1. B2 TiAu [Pm-3m]: PBEsol volume 16.7 Å³ per atom [experimental value: volume 17.23 Å³/atom (diffraction)]
2. Ga2B2N3As [Pmm2], at 6 GPa: LDA volume 11.9 Å³ per atom
3. ordered SnS1.25Se0.75 [Cm], Cm order with 50% unlike pairs: PBE+D3(BJ) volume 23.8 Å³ per atom
4. IrAl2 [P4/mmm], +1% uniaxial strain along [110]: PBEsol volume 16.9 Å³ per atom
5. Na2Sb4O11 [R-3c], +1% biaxial strain in the (10-10) plane: PBEsol volume 12.1 Å³ per atom
6. ordered Cd0.5Zn0.5O [P-4m2], at 4 GPa: PBEsol volume 13.4 Å³ per atom
7. PtMn2 [Immm]: PET-OMat-S (machine-learned potential) (remark: not the ground state) volume 14.4 Å³ per atom
8. alpha-MoB2, -1% biaxial strain in the (0001) plane: PET-OMAD-S (machine-learned potential) volume 8.6 Å³ per atom [experimental value: unstrained MoB2 (P6/mmm): volume 8.36 Å³/atom (diffraction)]
9. NbWO4 [Cmmm], +2.25% uniaxial strain along [001]: PET-OMAD-S (machine-learned potential) volume 11.4 Å³ per atom
10. Cs2RbYCl6 [Fm-3m]: WC volume 35.2 Å³ per atom
11. AlB7N8 [P-6m2], at 1.5 GPa: PET-OMat-S+D3(BJ) (machine-learned potential) volume 9.6 Å³ per atom
12. RhNiAl2 [P4/mmm]: PBEsol volume 12.5 Å³ per atom
13. NaLaAg2Zn2 [Cm], +1.6% uniaxial strain along [010]: PBEsol volume 21.4 Å³ per atom
14. Ti5Te4 [I4/m]: PBE volume 21.6 Å³ per atom [experimental value: volume 21.65 Å³/atom (diffraction)]
15. GaInAsBi [R3m]: LDA volume 29.5 Å³ per atom
16. Mn6IrPtN2 [P4/mmm]: PET-OMat-S (machine-learned potential) volume 11.8 Å³ per atom
17. rock-salt TiC [Fm-3m]: rev-vdW-DF2 volume 10.1 Å³ per atom [experimental value: volume 10.13 Å³/atom (diffraction)]
18. ordered VSe1.5Te0.5 [P3m1]: PBE+D3(BJ) volume 20.0 Å³ per atom
19. Sr2CaTi2O7 [I4mm], +2.25% biaxial strain in the (100) plane: PBE volume 13.3 Å³ per atom
20. Sc2AlSb3 [P-6m2]: PBEsol volume 24.4 Å³ per atom
21. NaYZr2O6 [Amm2]: PBE volume 14.3 Å³ per atom
22. Ruddlesden-Popper Sr2HfO4 [I4/mmm]: PET-OMat-S (machine-learned potential) volume 15.5 Å³ per atom
23. orthorhombic CaTiO3 [Pnma]: MACE-MPA-0 (machine-learned potential) volume 11.5 Å³ per atom [experimental value: volume 11.17 Å³/atom (298 K, diffraction)]
24. SrCdSnH2 [P3m1]: r²SCAN volume 19.4 Å³ per atom
25. LiBiGe2O6 [P4/mmm], at 6 GPa: PET-OMat-S (machine-learned potential) volume 10.6 Å³ per atom
26. ordered ReSe0.5Te1.5 [P3m1]: rev-vdW-DF2 volume 24.4 Å³ per atom
27. Mg10ZnPb [P-62m], +0.75% biaxial strain in the (0001) plane: PBEsol volume 22.3 Å³ per atom
28. Ba2MnMoO6 [Fm-3m], at 4.5 GPa: PET-OMat-S (machine-learned potential) volume 13.7 Å³ per atom [experimental value: Ba2MnMoO6 (Fm-3m) at ambient pressure: volume 13.69 Å³/atom (diffraction)]
29. NiO [Fm-3m], -2.4% biaxial strain in the (001) plane: PBE (remark: doubtful) volume 8.9 Å³ per atom [experimental value: unstrained NiO (Fm-3m): volume 9.11 Å³/atom (diffraction)]
30. V3GaO6 [R3]: PW91 volume 20.5 Å³ per atom
31. cubic K3Sb [Fm-3m]: SCAN volume 37.5 Å³ per atom [experimental value: volume 38.29 Å³/atom (diffraction)]
32. TaRuRhCo [Pmmm], at 2.5 GPa: PET-OMat-S (machine-learned potential) volume 13.8 Å³ per atom